Crystal  Space group  System  Functional  Remark  Cell volume per atom [Å³ per atom]  measured
SnGe  Pmma  at 6 GPa  SOGGA  -  26  -
tetragonal F4GeIn2  No. 139  -  LDA  -  16  -
trigonal copper aluminum disulfide (CuAlS2)  No. 156  -  HSE06  -  17  CuAlS2 (I-42d): volume = 18.38 Å³/atom (diffraction)
monoclinic ordered Ga0.2In0.8As  No. 8  -  LDA  -  26  -
monoclinic AgCNTe  No. 8  -  PBEsol  doubtful: it relaxed to a cell whose proportions differ from the given one's by over 8%  28  -
zinc-blende AlAs  F-43m  -0.75% biaxial strain in the (001) plane  SG4  -  23  unstrained AlAs (F-43m): volume = 22.67 Å³/atom (diffraction)
triclinic AsAuSe4  No. 2  -  rVV10  -  29  -
hexagonal MoS2Te2Ti  No. 187  -  optB88-vdW  -  22  -
cubic ordered Mg0.75Hg0.25Te  No. 215  -  r2SCAN  -  34  -
rhombohedral BeMg3Se2Te2  No. 160  -  r2SCAN  -  27  -
B20 RuGe  P213  -1% uniaxial strain along [111]  PET-OMat-S (machine-learned potential)  -  15  -
trigonal Al3BP3Sb  No. 156  -  PET-OMat-S (machine-learned potential)  -  20  -
Cd2Ge2AsP3  C2  -1% uniaxial strain along [100]  SG4  -  23  -
trigonal ordered Rb0.5K2.5P  No. 156  -0.75% biaxial strain in the (0001) plane  LDA  -  32  -
orthorhombic AgLaPdSr  No. 38  -  PBEsol  -  27  -
InAl4P4As  R3m  -  BEEF-vdW  -  22  -